DFT results

PET-MAD-S 1.6 (machine-learned potential) gives Ca2AgPb (space group Amm2) an average volume per atom of 28.9 Å^3/atom.
DFT (PBE) predicts that monoclinic As4Er2Mn3 (space group P21/c) has an average volume per atom of 17.9 Å^3/atom.
PET-MAD-S 1.6+D3(BJ) (machine-learned potential) predicts that orthorhombic HfO8Zr3 (space group Pmm2) (under biaxial strain of +1.6% in the (100) plane) has an average volume per atom of 11.4 Å^3/atom.
PET-OMat-S (machine-learned potential) predicts that orthorhombic Si2TiZr (space group Pmmm) (at 12 GPa) has an average volume per atom of 15.0 Å^3/atom.
WC gives monoclinic Hf2O8SiZr (space group Pm) an average volume per atom of 11.4 Å^3/atom.
PBE+U gives monoclinic Ba3MnO6Sc (space group C2/c) an average volume per atom of 15.9 Å^3/atom.
DFT (PBE) gives tetragonal LiNiO2 (lithium nickel dioxide) (space group I41/amd) an average volume per atom of 8.4 Å^3/atom.
In experiments on ZrCl4 (P2/c), the volume is 27.82 Å³/atom (diffraction). PET-MAD-S 1.6+D3(BJ) (machine-learned potential) gives monoclinic ZrCl4 (zirconium chloride) (space group P2/c) an average volume per atom of 27.4 Å^3/atom.
DFT (r2SCAN) gives HfSn3O8 (space group C222) an average volume per atom of 13.7 Å^3/atom.
SevenNet-l3i5+D3(BJ) (machine-learned potential) predicts that monoclinic HgMg7S6Se2 (space group Cm) has an average volume per atom of 23.6 Å^3/atom.
SevenNet-0 (machine-learned potential) gives rhombohedral H2NbO6Sb (space group R-3) an average volume per atom of 9.2 Å^3/atom.
DFT (PBEsol) predicts that ZrTiCN (space group P4/mmm) has an average volume per atom of 11.0 Å^3/atom.
As measured, Ba2FeMoO6 (Fm-3m) has a volume of 13.13 Å³/atom (diffraction). PET-OMat-S (machine-learned potential) gives double perovskite barium iron molybdenum oxide an average volume per atom of 13.9 Å^3/atom.
PET-OMat-S (machine-learned potential) gives Ni3Ag3Sn2 (space group Pm) (+1% biaxial strain in the (001) plane) an average volume per atom of 16.3 Å^3/atom.
r2SCAN+D3(BJ) predicts that hexagonal MoS2Se2W (space group P-6m2) (under biaxial strain of +1% in the (0001) plane) has an average volume per atom of 19.5 Å^3/atom.
Experimentally, unstrained IrO2 (P42/mnm) has a volume of 10.68 Å³/atom (diffraction). PET-OMat-S (machine-learned potential) gives rutile-type iridium(IV) oxide (under biaxial strain of -2.25% in the (001) plane) an average volume per atom of 10.6 Å^3/atom.
DFT-LDA gives orthorhombic Al3B5N8 (space group Pmm2) (at 1 GPa) an average volume per atom of 9.4 Å^3/atom.
DFT (PBEsol) gives tetragonal GeO4Si (space group I-4m2) an average volume per atom of 9.7 Å^3/atom.
Experimentally, Sc (Fm-3m) has a volume of 23.41 Å³/atom (diffraction). MACE-MPA-0 (machine-learned potential) gives Sc (space group Fm-3m) an average volume per atom of 24.7 Å^3/atom.
Experimentally, Te (P3121) has a volume of 33.77 Å³/atom (diffraction). PET-OMat-S (machine-learned potential) predicts that trigonal Te (space group P3121) (remark: doubtful: it relaxed to a cell whose proportions differ from the given one's by over 8%) has an average volume per atom of 35.2 Å^3/atom.
CHGNet 0.3.0 (machine-learned potential) predicts that orthorhombic O4TiW (space group Pmn21) (remark: doubtful: it relaxed to a cell whose proportions differ from the given one's by over 8%) has an average volume per atom of 11.5 Å^3/atom.
Experiment gives AlCu (C2/m) a volume of 14.03 Å³/atom (diffraction). PET-OMat-S (machine-learned potential) gives tetragonal AlCu (space group P4/mmm) (remark: doubtful: it relaxed to a cell whose proportions differ from the given one's by over 8%) an average volume per atom of 13.3 Å^3/atom.
PET-MAD-S 1.6 (machine-learned potential) predicts that monoclinic BiIn2SbTe4 (space group C2/m) has an average volume per atom of 33.2 Å^3/atom.
DFT (PBEsol) gives rhombohedral Cd5SeTe4 (space group R3m) (under biaxial strain of -1.6% in the (0001) plane) an average volume per atom of 32.4 Å^3/atom.